Computed values

According to PET-OMAD-S (machine-learned potential), P2Se (space group I41/amd, no. 141) (remark: without LO-TO splitting) has a highest Γ-point phonon frequency of 370 1/cm.
At the EAM (force field) level, Fe6CoPd (space group Amm2) (remark: without LO-TO splitting) shows a highest Γ-point phonon frequency of 313 1/cm.
According to MACE-MPA-0 (machine-learned potential), a sheet of ZrSe2 (-1.2% uniaxial strain along a shortest lattice vector) (remark: without LO-TO splitting) has a highest Γ-point phonon frequency of 238 1/cm.
According to CHGNet 0.3.0 (machine-learned potential), an isolated sheet of WSSe (+1.6% biaxial strain in its plane) (remark: without LO-TO splitting) has a highest Γ-point phonon frequency of 361 1/cm.
According to DFT-PBE, delafossite silver aluminium oxide (space group R-3m, no. 166) (remark: without LO-TO splitting) has a highest Γ-point phonon frequency of 675 1/cm. Experimentally, it has a highest zone-centre phonon of 711 cm⁻¹ (3-layer polytype, powder, Raman).
According to MACE-MPA-0 (machine-learned potential), CHf2O6 (space group C222, no. 21) (remark: without LO-TO splitting) has a highest Γ-point phonon frequency of 995 1/cm.
At the DFT-PBEsol level, GaCsF4 (space group I-4m2, no. 119) (remark: doubtful; without LO-TO splitting) shows a highest Γ-point phonon frequency of 600 1/cm.
According to DFT-PBEsol, Cd3Na2Te4 (space group P-43m, no. 215) (remark: without LO-TO splitting) has a highest Γ-point phonon frequency of 228 1/cm.
At the DFT-PBEsol level, Al3As2Sb (space group P3m1) (remark: without LO-TO splitting) shows a highest Γ-point phonon frequency of 368 1/cm.
According to DFT-PBEsol, ZnMg3O4 (space group Cmmm, no. 65) (remark: without LO-TO splitting) has a highest Γ-point phonon frequency of 557 1/cm.
At the DFT-PBE level, ZnMgO2 (space group P-4m2, no. 115) (-1% biaxial strain in the (001) plane) (remark: without LO-TO splitting) shows a highest Γ-point phonon frequency of 522 1/cm.
At the DFT-PBE level, Cs2Rb2Cl3Br (space group P4mm) (remark: without LO-TO splitting) shows a highest Γ-point phonon frequency of 129 1/cm.
According to DFT-PBEsol, ThC (space group Fm-3m) (on the lattice of ThN) (remark: without LO-TO splitting) has a highest Γ-point phonon frequency of 319 1/cm.
At the MACE-MPA-0 (machine-learned potential) level, Ni3PtSiGe3 (space group Pm, no. 6) (remark: without LO-TO splitting) shows a highest Γ-point phonon frequency of 351 1/cm.
According to DFT-PBEsol, Cu3Co (space group Pmm2, no. 25) (remark: without LO-TO splitting) has a highest Γ-point phonon frequency of 275 1/cm.
According to EAM (force field), Ni7Fe (space group Fm-3m, no. 225) (remark: without LO-TO splitting) has a highest Γ-point phonon frequency of 319 1/cm.